Ag6GeSO8 [I4_1/amd], +1% (001) biaxial strain | SevenNet-l3i5 (machine-learned potential) | average volume per atom 14.8 Å^3/atom [experimental value: unstrained Ag6GeSO8 (I41/amd): volume 14.42 Å³/atom (diffraction)]
BeZn5S4Te2 [P3m1] | PET-MAD-S 1.6 (machine-learned potential) | average volume per atom 21.5 Å^3/atom